DFT results

[HSE06] TaVO4 (Cmmm): computed least direct gap = 2.91 eV, computed band gap with spin-orbit coupling = 2.20 eV
[HSE06] K3Mn(CO3)(PO4) (P21/m): computed least direct gap = 5.11 eV
[HSE06] C14H12O2 (P-1): computed least direct gap = 4.25 eV, computed band gap with spin-orbit coupling = 4.19 eV
[r²SCAN+U] UO(AsO4) (C2/c): computed least direct gap = 2.34 eV, computed band gap with spin-orbit coupling = 2.09 eV
[HSE06] fredrikssonite (Mg2MnO2(BO3)): computed least direct gap = 2.92 eV
[HSE06] RbNa2CrH6 (Pnnm): computed least direct gap = 4.00 eV
[HSE06] α-WCl6: computed least direct gap = 2.59 eV, computed band gap with spin-orbit coupling = 2.50 eV, computed least direct gap with spin-orbit coupling = 2.50 eV
[r2SCAN] Ru2ZrGe (Fm-3m): computed least direct gap = 0.21 eV
[r²SCAN+rVV10] C8H8O3 (Cc): computed least direct gap = 3.43 eV
[GW (G₀W₀@r²SCAN)] Cd2Sn2AsP3 (C2): computed least direct gap = 0.93 eV, quasiparticle weight at valence top = 0.75, quasiparticle weight at conduction bottom = 0.76, computed band gap with spin-orbit coupling = 0.91 eV, computed least direct gap with spin-orbit coupling = 0.91 eV
[HSE06] CsPrGeI6 (P312) (remark: 4f levels left out): computed least direct gap = 3.48 eV, computed band gap with spin-orbit coupling = 3.31 eV, computed least direct gap with spin-orbit coupling = 3.32 eV
[HSE06] C13H14BrNO4 (C2): computed least direct gap = 3.80 eV, computed band gap with spin-orbit coupling = 3.77 eV
[r²SCAN+rVV10] Rb2Co3Se4 (Fmmm): computed least direct gap = 1.16 eV
[HSE06] Sr5Sb2OS (P4/mmm): computed least direct gap = 1.59 eV, computed band gap with spin-orbit coupling = 1.39 eV, computed least direct gap with spin-orbit coupling = 1.39 eV
[r2SCAN] CsCdRhF6 (Imma): computed least direct gap = 1.54 eV
[HSE06] BaNb2O3(PO4)2 (R-3c): computed least direct gap = 4.17 eV, computed band gap with spin-orbit coupling = 4.14 eV; vs expt.: BaNb2O3(PO4)2 (R-3m): band gap = 3.55 eV (powder, UV/Vis spectroscopy)
[r²SCAN+rVV10] RbAlP2Se7 (C2): computed least direct gap = 1.84 eV
[HSE06] Sr3CdBr8 (C222): computed least direct gap = 4.80 eV, computed band gap with spin-orbit coupling = 4.76 eV
[HSE06] RbCoRhCl6 (C2): computed least direct gap = 3.57 eV
[HSE06] GdScO3 (Pnma): computed least direct gap = 6.19 eV
[HSE06] K2B12F12 (C2/c): computed least direct gap = 3.98 eV, computed band gap with spin-orbit coupling = 3.96 eV
[HSE06] BaAg2GeS4 (I222): computed least direct gap = 1.80 eV, computed band gap with spin-orbit coupling = 1.66 eV; vs expt.: BaAg2GeS4 (tetragonal, I-42m): band gap = 2.02 eV
[r²SCAN+U+rVV10] BaCo2Cl6 (C2/c): computed least direct gap = 3.37 eV
[HSE06] Ag2BO2F (Cmcm): computed least direct gap = 2.69 eV, computed band gap with spin-orbit coupling = 2.68 eV